Benchmark for D022 HfGa3 (I4/mmm)

Lattice constant a: calculated: r2SCAN 3.857 Å | expt.: 3.878 Å (polycrystal, powder X-ray diffraction)
Lattice constant c: calculated: r2SCAN 9.028 Å | expt.: 9.017 Å (polycrystal, powder X-ray diffraction); 9.033 Å (D022); 9.032 Å (D022)
Volume: calculated: PBE 17.3 Å³/atom; r2SCAN 16.79 Å³/atom | expt.: 17.01 Å³/atom (diffraction)